DFT results

* Ta2S3 (No. 11), (110) facet, film thickness 8.6 Å: PET-OMAD-S (machine-learned potential) (remark: doubtful: the cell isn't fully relaxed) E_surf 1.6 J/m^2
* Nb4Ru5Zn (No. 123), (110) facet, film thickness 6.7 Å: r²SCAN E_surf 2.2 J/m^2
* HfPdAu2 (No. 59): GGA-PBEsol heat of formation -0.7 eV atom⁻¹
* RbVP2S7 (C2), neutral V interstitial, 33-atom cell: r2SCANh theoretical largest spacing between adjacent energy levels near the Fermi level 1.614 eV, theoretical E_gap (HOMO-LUMO) 1.614 eV, net μ_spin per cell 5 μB, maximum atom-resolved spin moment 1.824 μB
* Gd7RuI12 (No. 148): GGA-PBEsol (remark: doubtful) maximum atom-resolved spin moment 6.986 μB
* Fr3IrF6 (No. 225), neutral Va_F defect, 30 atoms/cell: RS-DDH (remark: doubtful) theoretical largest spacing between adjacent energy levels near the Fermi level 4.303 eV
* ScS (P63/mmc), (10-10) surface, 12.3 Å film: GGA-PBEsol theoretical E_gap 0.0 eV; vs experimental value: bulk ScS (Fm-3m): band gap = 0 eV (metallic, no gap)
* Bi2AsS (No. 166), (11-20) facet, film thickness 4.0 Å: HSE12s+SOC workfunction 4.2 eV
* MgSnO2 (Fmm2), neutral O vacancy (site 1 of 2), 36-atom cell: HSE mean outward NN displacement Δr around the defect -0.017 Å, largest displacement magnitude among host-lattice atoms 0.154 Å
* ZnSi2O5 (No. 63): GGA-PBEsol (remark: without LO-TO splitting) highest-frequency Γ mode without LO–TO splitting 902 1/cm
* FeNi2 (No. 189), Au_Fe defect (site 1 of 2), site fraction 1/9: r²SCAN cell parameter a 6.879 Å, length of lattice vector c 2.478 Å, average bond length at the dopant site (11 nearest neighbors) 2.529 Å, volume change per atom 2.418 %
* Ca2Ga2O5 (Ima2), S substituting for O (6-fold site), 1 in 20: HSE substitutional energy 3.9 eV
* Cu2MnZrS4 (No. 42): DD-r2SCANH theoretical largest spacing between adjacent energy levels near the Fermi level 2.025 eV, theoretical E_gap (HOMO-LUMO) 2.025 eV, maximum atom-resolved spin moment 4.233 μB
* RuB (I41md), (110) surface, 9.0 Å film: GGA-PBEsol mean density of states in a window of roughly ±0.2 eV centred on E_F 0.765 states/eV per atom
* InSeO3F (P-1), (001) surface, 13.1 Å film: GGA-PBEsol IP 7.0 eV
* Rb2AgBiCl6 (I4/m), (100) surface, 11.0 Å film: DFT-LDA IP 6.0 eV
* CsRhSe2 (No. 164): vdW-DF2 harmonic mean of the directional hole effective masses 1.410 m_e, Hill shear modulus 23.72 GPa, Hill-averaged Young's modulus 60.33 GPa, elastic constant C11 80.82 GPa, elastic constant C12 27.04 GPa
* BaCuAg2In (No. 107): SCAN+rVV10 mean density of states in a window of roughly ±0.4 eV centred on E_F 0.471 states/eV per atom
* L12 Pd3Sn (Pm-3m): SCAN+rVV10 theoretical E_gap (HOMO-LUMO) 0.000 eV
* BaCu2S2 (Pnma): r2SCAN0 theoretical largest spacing between adjacent energy levels near the Fermi level 2.902 eV, theoretical E_gap (HOMO-LUMO) 2.902 eV; vs experimental value: band gap = 2.3 eV (α)
* Sr2Ti2Bi2OF2 (No. 69), Se_Bi defect, site fraction 1/8: SOGGA mean density of states in a window of roughly ±0.4 eV centred on E_F 0.366 states/eV per atom
* ordered InAs0.25Sb0.75 (No. 12), (010) facet, film thickness 4.2 Å: HSE theoretical E_gap 0.0 eV
* Ca3InO (No. 221): GGA-PBEsol mean density of states in a window of roughly ±0.4 eV centred on E_F 0.555 states/eV per atom
* ScB4 (P4/mbm), (100) surface, 13.8 Å film: v2-sregTM workfunction 4.3 eV